We ran vdW-DF2 on the (100) surface of InAl2NP2 in Imm2 (3.8 Å film) (remark: doubtful: it includes the strain energy of another functional's geometry) and found that its surface energy per unit area is 0.7 J m-2. We ran GW (G₀W₀@r2SCAN) on BaScAuS3 in Cmcm and found that its theoretical largest gap near E_F is 2.157 eV and its theoretical energy of the lowest unoccupied state relative to the highest occupied state is 2.157 eV. We ran AM05 on neutral antisite Ag on the Pb sublattice (site 1 of 2) in LiAgPb₂Cl₆ in #146 (40-atom cell, chemical potentials of the pure elements) (remark: doubtful: it includes the strain energy of another functional's geometry) and found that its E_f is 2.9 eV. We ran LDA on a Pb-on-In substitution in HInO₂ in #198 (substitution level 1/8) (remark: doubtful: the moment doesn't fit the electron count, so bands are partly filled on this k-mesh) and found that its cell spin magnetic moment is 0.531 μ_B and its max. atomic spin moment m_s is 0.205 μ_B. When a P-on-O substitution (3-fold site) in AgAlO₂ in #33 (substitution level 1/16) is calculated with HSE06, the theoretical largest gap near E_F is 0.932 eV, the theoretical energy of the lowest unoccupied state relative to the highest occupied state is 0.932 eV, the cell spin magnetic moment is 1 μ_B and the max. atomic spin moment m_s is 0.295 μ_B. Measurements on undoped AgAlO2 (Pna21) find a band gap of 2.83 eV. When Pt₄Cu₅ in #139 is calculated with WC (remark: doubtful: it includes the strain energy of another functional's geometry), the E_f is -0.1 eV/atom. When a neutral O vacancy (site 1 of 9) in GaAlO₃ in #8 (30-atom cell, chemical potentials of the pure elements) is calculated with GGA-PBEsol, the E_f is 4.8 eV. We ran HSE06 on Ba₃La₃YO₉ in #146 and found that its ρ is 5.802 g/cm^3, its mean distance to the closest neighbouring atom is 2.377 angstrom, its cell parameter a is 6.266 angstrom, its unit cell dimension c is 26.81 angstrom, its mean interatomic distance between yttrium and its 6 nearest neighbouring atoms is 2.319 angstrom and its mean interatomic distance between lanthanum and its 6 nearest neighbouring atoms is 2.437 angstrom. When a (110)-oriented surface of MnCoPtAl in #216 (6.3 Å thin film) is calculated with GAM, the work function Φ is 4.5 eV. When the (101) surface of PdSn4 in P4/nbm (8.5 Å film) is calculated with HSE06, the work function Φ is 4.2 eV. When a (010)-oriented surface of MgCoAs in #62 (7.9 Å thin film) is calculated with LDA, the work function Φ is 4.5 eV. When Ta2CuPtPd12 in I4/mmm is calculated with GGA-PBEsol, the bulk modulus K is 220 GPa. When Co substituting for Cu (4-fold site) in Ca2MgCu3As4 in C222 (1 in 9) is calculated with HISS, the electronic DOS in a window of about ±0.4 eV centered on the Fermi energy is 0.075 states/eV per atom, the spin polarisation near the Fermi level is -0.50 %, the cell spin magnetic moment is 1.986 μ_B and the max. atomic spin moment m_s is 1.899 μ_B. When the (101) surface of La4Y4Sc in I4/mmm (9.1 Å film) is calculated with vdW-DF3-opt1, the work function Φ is 3.2 eV. We ran HSE06 on Pt substituting for Nb (site 1 of 2) in BiNbO4 in P-1 (1 in 4) and found that its theoretical largest gap near E_F is 2.421 eV and its theoretical energy of the lowest unoccupied state relative to the highest occupied state is 0.000 eV. Experiment gives undoped BiNbO4 (P-1) a band gap of 3.36 eV (powder, diffuse reflectance). When Mg₄NiAu₂ in #166 is calculated with r²SCAN, the electronic DOS in a window of about ±0.2 eV centered on the Fermi energy is 0.340 states/eV per atom.